DFT results

Task: estimate the HSE06 hybrid DFT result for zircon-type scandium arsenate.
Answer: theoretical min. direct gap 6.00 eV

Task: estimate the r2SCAN meta-GGA result for Ag5NaO9Si3 (P21/c).
Answer: V/N 13.8 Å³/atom

Q: What does HSE06+D3 give for Cu2Te2V (R-3m)?
A: The total magnetic moment per atom is 0.00 μ_B/atom.

In experiments on TiAl3 (I4/mmm), the formation enthalpy is -34 kcal/mol.
Q: What does r2SCAN meta-GGA give for D022 titanium trialuminide?
A: The E_f is -0.43 eV atom⁻¹.

Task: estimate the r2SCAN meta-GGA result for the (01-11) surface of Bi2Mg2Th (P-3m1).
Answer: E_surf 0.38 J m⁻²

Task: estimate the r2SCAN meta-GGA result for Ge4O11Te (P-1).
Answer: E_f -1.54 eV atom⁻¹

Q: What does r2SCAN meta-GGA give for CaMgO6Te2 (P21/c)?
A: The V/N is 13.6 Å³/atom.

Task: estimate the r²SCAN with the gap of HSE06, with independent particles result for SrAg2SiSe4 (I222).
Answer: 248 nm k value of the film 1.61 and film RI at 248 nm 2.71

Task: estimate the HSE06 hybrid DFT result for Y2MgHfO6 (P21/c).
Answer: theoretical bandgap 6.41 eV

Task: estimate the r2SCAN meta-GGA result for IrNb6Si (Pmna).
Answer: E_f -0.45 eV atom⁻¹

Task: estimate the AMSET without the carriers' screening of phonons (r²SCAN's bands fitted to HSE06's, with spin-orbit coupling) result for Si2Te3 (C2/c).
Answer: AMSET thermopower at n = 10¹⁹ cm⁻³ and T = 900 K -553 μV/K and intrinsic electron–polar-phonon scattering rate at 900 K 108.0 per ps

Q: What does HSE06, with r²SCAN's spin-orbit correction give for CeMo2O8 (P-3m1)?
A: The theoretical energy gap of the photodiode's absorbing layer is 3.48 eV.

Q: What does r²SCAN+rVV10 give for Os4GaGe3 (R3)?
A: The crystallographic density D_x is 15.16 g/cm³, the energy above the lowest-energy combination of other phases is 169 meV atom⁻¹, the cohesive energy is 6.12 eV atom⁻¹ and the D(E_F) is 0.46 per eV per atom.

Task: estimate the r²SCAN+U result for KO6TeV (Cc).
Answer: B_0 108 GPa

Task: estimate the r²SCAN+rVV10 result for Bi2CdLuPt2 (I-42d).
Answer: V/N 23.7 Å³/atom

Q: What does r²SCAN, quasi-harmonic to first order give for AlO6ScTe (P312)?
A: The average linear CTE at 300 K (r2SCAN) is 5.6 10⁻⁶/K, the r²SCAN mean coefficient of linear thermal expansion (CLTE) between 300 and 1000 K is 7.2 10⁻⁶/K, the mode-averaged Grüneisen parameter at 300 K calculated with the r²SCAN functional is 1.09 and the constant-volume thermal pressure coefficient at 300 K from the r2SCAN functional is 2.90 MPa/K.

Q: What does r2SCAN meta-GGA give for CuHfNb2 (P4/nmm)?
A: The total magnetic moment per atom is 0.00 μ_B/atom.

Q: What does r²SCAN+rVV10 give for the (113) surface of O12Pt3Sb2Tl2 (C2/m) (remark: may be polar)?
A: The E_surf is 1.00 J m⁻².

Q: What does Boltzmann equation in r²SCAN give for S6ScTa3 (P63/mcm) (temperature: 300) (remark: without scattering by electrons)?
A: The lattice thermal conductivity (κ_xx + κ_yy + κ_zz)/3 at 300 K in r2SCAN is 22.5 W m⁻¹ K⁻¹, the lowest directional κ_L at 300 K (r2SCAN, phonon BTE) is 8.10 W m⁻¹ K⁻¹ and the κ_ph anisotropy ratio (max/min, 300 K, r2SCAN-BTE) is 3.67.

Task: estimate the r2SCAN meta-GGA result for cerium oxyselenide (Pnnm).
Answer: V/N 19.8 Å³/atom

Q: What does r2SCAN meta-GGA give for Al2Fe2SiTe2 (P21/m)?
A: The B_0 is 36 GPa.

Q: What does r2SCAN meta-GGA give for KSe3 (C2/m)?
A: The B_0 is 14 GPa.

Q: What does the Boltzmann equation for a metal (on r²SCAN's electron-phonon coupling, with PBEsol's spin-orbit correction) give for 1T-SiTe2 (P-3m1)?
A: The electron MFP at 300 K (r²SCAN, incl. SOC correction if any) is 2.8 nm, the resistivity due to phonon scattering at 300 K, calculated with the r2SCAN functional and any correction for spin-orbit interaction is 101.73 micro-ohm cm, the r2SCAN square-wire resistivity ρ (w = 8 nm, T = 300 K, any SOC correction included) is 88.0 micro-ohm cm, the Drude relaxation time at 300 K (r2SCAN, with any spin-orbit correction) is 4.9 fs, the electrical resistivity anisotropy ratio (max/min) is 11.31 and the phonon-limited resistivity along the most conductive direction at 300 K is 70.82 micro-ohm cm.

Task: estimate the HSE06 hybrid DFT result for GeOs2Si (P21).
Answer: theoretical min. direct gap 1.07 eV

Experiment gives CdTiO3 (Pnma) a band gap of 2.8 eV (powder, diffuse reflectance).
Q: What does r²SCANh give for perovskite cadmium titanium oxide (Pnma)?
A: The theoretical bandgap is 3.55 eV.

Task: estimate the optB86b-vdW result for rhenium tetrafluoride (I4/mmm).
Answer: V/N 12.4 Å³/atom

Q: What does G0W0 from r²SCAN (with r²SCAN's spin-orbit coupling added) give for Br2Ca2O (Ibam)?
A: The theoretical spin-orbit-corrected G0W0 minimum direct gap is 6.16 eV and the theoretical G0W0+SOC direct–fundamental gap difference is 0.00 eV.

Task: estimate the r2SCAN meta-GGA result for LiHf3N4 (I4/mmm).
Answer: E_f -1.81 eV atom⁻¹

Task: estimate the r2SCAN meta-GGA result for the (110) surface of B2BeS4 (Pc) (remark: may be polar).
Answer: E_surf 0.60 J m⁻²

Task: estimate the r2SCAN meta-GGA result for Ba4Zr(PO4)4 (R-3m).
Answer: G 38 GPa and elastic modulus 99 GPa

Q: What does r2SCAN meta-GGA give for HfN5TaTi3 (Cm)?
A: The G is 177 GPa and the elastic modulus is 441 GPa.

Q: What does r2SCAN meta-GGA give for Ni3GaTe2 (P63/mmc)?
A: The E_f is -0.31 eV atom⁻¹.